Calculated properties

Formula	Symmetry	System	measured	Functional	Remark	Result
Sr2Mg2SiGe	P4mm	Pb substitutional on Mg, 1 out of 8	-	DFT-r2SCAN	-	a-axis length 4.578 Å; unit cell dimension c 7.593 Å; average of the 4 shortest interatomic distances from the doping site 2.958 Å; change in cell volume per atom 2.045 %
YCu2Al3	P6/mmm	Ca substitutional on Y, 1 out of 6	-	DFT-r2SCAN	-	a-axis length 5.329 Å; unit cell dimension c 4.025 Å; average of the 18 shortest interatomic distances from the doping site 3.259 Å; change in cell volume per atom 0.446 %
Nb4GaTe6Se2	Imm2	-	-	DFT-r2SCAN	-	a-axis length 7.839 Å; b-axis lattice constant 7.971 Å; unit cell dimension c 11.04 Å
UAsSb	P4/nmm	Si substitutional on As, 1 out of 8	-	DFT-PBEsol	-	a-axis length 4.082 Å; unit cell dimension c 8.164 Å; average of the 5 shortest interatomic distances from the doping site 2.891 Å; change in cell volume per atom -0.483 %
Sr2NiO3Cl	P4/nmm	-	a = 3.856, c = 14.432 Å (powder, synchrotron X-ray diffraction)	DFT-r2SCAN	-	a-axis length 3.823 Å; unit cell dimension c 14.64 Å; ρ 4.926 g/cm^3; mean NN distance 2.232 Å; closest atom–atom distance 1.902 Å
zinc silicate	I-42d	Sn substitutional on Zn, 1 out of 8	-	DFT-PBEsol	-	a-axis length 7.138 Å; unit cell dimension c 6.512 Å; average of the 4 shortest interatomic distances from the doping site 2.271 Å; change in cell volume per atom 4.720 %
Sc3Ir2Co	Cmmm	-	-	DFT-r2SCAN	-	a-axis length 4.509 Å; b-axis lattice constant 13.52 Å; unit cell dimension c 6.398 Å; ρ 9.845 g/cm^3; mean NN distance 2.745 Å; closest atom–atom distance 2.728 Å
PdCo2RhO6	R3	-	-	DFT-r2SCAN	-	a-axis length 5.025 Å; unit cell dimension c 13.67 Å; ρ 7.052 g/cm^3; mean NN distance 1.944 Å; average distance from Co to its 6 nearest neighbors 1.986 Å
Co4InS8	F-43m	-	-	DFT-PBEsol	-	a-axis length 9.631 Å; ρ 4.514 g/cm^3; mean NN distance 2.244 Å; closest atom–atom distance 2.208 Å
cesium silver bismuth bromide	Fm-3m	Sb substitutional on Bi, 1 out of 4	-	DFT-r2SCAN	-	a-axis length 11.31 Å; average of the 6 shortest interatomic distances from the doping site 2.807 Å; change in cell volume per atom -0.669 %
Ga2Al4P3As3	Pmm2	In substituting for Ga (next to 2 As and 2 P), 1 in 4	-	DFT-r2SCAN	-	a-axis length 3.971 Å; b-axis lattice constant 3.967 Å; unit cell dimension c 16.79 Å; average of the 4 shortest interatomic distances from the doping site 2.560 Å; change in cell volume per atom 1.914 %
B5P2As2Sb	Imm2	C substitutional on B (next to 2 As and 2 Sb), 1 out of 25	-	DFT-r2SCAN	-	a-axis length 3.369 Å; b-axis lattice constant 3.367 Å; unit cell dimension c 23.94 Å; average of the 4 shortest interatomic distances from the doping site 2.112 Å; change in cell volume per atom -0.522 %
Zr2TiVN4	R3m	Ni substitutional on vanadium, 1 out of 4	-	DFT-r2SCAN	-	a-axis length 3.130 Å; unit cell dimension c 30.19 Å; average of the 6 shortest interatomic distances from the doping site 2.263 Å; change in cell volume per atom 1.117 %
Ba2LaRuO6	R-3	Te substitutional on Ru, 1 out of 4	-	DFT-r2SCAN	not the ground state	a-axis length 6.089 Å; unit cell dimension c 14.74 Å; average of the 6 shortest interatomic distances from the doping site 1.933 Å; change in cell volume per atom 0.569 %
TaNb2Si6	C222	Ga substitutional on Si (next to 2 Nb, 9 Si and 3 Ta), 1 out of 24	-	DFT-r2SCAN	-	a-axis length 4.794 Å; b-axis lattice constant 8.306 Å; unit cell dimension c 6.588 Å; average of the 14 shortest interatomic distances from the doping site 2.864 Å; change in cell volume per atom 0.513 %
Rb2MnF5	P4/mmm	Co substitutional on Mn, 1 out of 4	-	DFT-PBEsol	-	a-axis length 6.058 Å; unit cell dimension c 4.069 Å; average of the 6 shortest interatomic distances from the doping site 1.958 Å; change in cell volume per atom -0.202 %